| compound | symmetry | method | result | expt. |
|---|---|---|---|---|
| KEuSiS₄ | P2₁, no. 4 | rev-vdW-DF2 | theoretical E_gap 0.00 eV | band gap 1.72 eV |
| beta′-CuZn | - | vdW-DF2 | bulk modulus B0 78 GPa | bulk modulus 116.1 GPa (298 K, adiabatic, from single-crystal elastic constants, ultrasonic) |
| Cr₂GeC MAX phase | - | HSE06 | average volume per atom 12.3 A^3/atom | - |
| Yb₂Ti₂O₇ | Fd-3m, no. 227 | r2SCAN | theoretical direct band gap 0.67 eV | - |